{"compound": "Lu", "space_group": "P63/mmc", "system": "at 0.5 GPa", "measured": "Lu (P63/mmc) at ambient pressure: C11 = 86.2 GPa (295 K, measured values compiled by Hearmon), C12 = 32 GPa (single crystal, ultrasonic), C33 = 80.9 GPa (single crystal); Lu (hcp, P63/mmc) at ambient pressure: shear modulus = 27.1 GPa (300 K), Young's modulus = 68.4 GPa, C13 = 28.1 GPa (single crystal, 147.4 K)", "method": "PET-OMAD-S (machine-learned potential)", "shear modulus (Hill average) [GPa]": 27.54, "Young's modulus (Hill average) [GPa]": 69.66, "elastic constant C11 [GPa]": 90.84, "elastic constant C12 [GPa]": 33.42, "elastic constant C13 [GPa]": 23.72, "elastic constant C33 [GPa]": 100.9}
{"compound": "ordered CdS0.5Se0.5", "space_group": "P-4m2", "system": "+2% strain along [001], no Poisson relaxation", "method": "WC", "calculated band gap [eV]": 0.59}
{"compound": "rocksalt scandium monoselenide", "measured": "volume = 20.09 Å³/atom (diffraction)", "method": "rev-vdW-DF2", "volume [Å³/atom]": 20.3}
{"compound": "zincblende cadmium selenide", "system": "pressurized to 1 GPa", "measured": "CdSe (sphalerite, F-43m) at ambient pressure: band gap = 1.7 eV (300 K, direct)", "method": "GW (G₀W₀@PBE)", "calculated band gap [eV]": 1.33}
{"compound": "half-Heusler MgNiBi", "space_group": "F-43m", "method": "LDA", "volume [Å³/atom]": 19.0}
{"compound": "NbVN2", "space_group": "P-6m2", "method": "PBEsol", "density of states within about 0.2 eV of the Fermi level [states/eV per atom]": 0.307, "mean Fermi velocity [10⁵ m/s]": 3.266, "Drude plasma energy (mean over directions) [eV]": 3.157, "Drude plasma energy (in the basal plane) [eV]": 3.045, "Drude plasma energy (along c) [eV]": 3.370, "resistivity times mean free path, ρλ (mean over directions) [10⁻¹⁶ Ω m²]": 18.28}
{"compound": "B3 zinc oxide", "system": "+4.5% biaxial (111) strain at constant perpendicular cell length", "measured": "unstrained ZnO (zinc blende, F-43m): band gap = 3.27 eV", "method": "PBEsol", "calculated band gap [eV]": 0.38}
{"compound": "zincblende beryllium telluride", "method": "LDA", "longitudinal speed of sound in a polycrystal [km/s]": 4.817, "transverse speed of sound in a polycrystal [km/s]": 2.870, "elastic Debye temperature [K]": 340.4}